Computed values

- YFe2Si2 in I4/mmm: GGA-PBEsol lattice constant a 3.918 Å, lattice constant c 9.434 Å, density 5.888 g/cm³, mean distance to the nearest neighbour 2.404 Å, shortest distance between two atoms 2.243 Å; vs experimental value: a = 3.91, c = 9.92 Å (powder)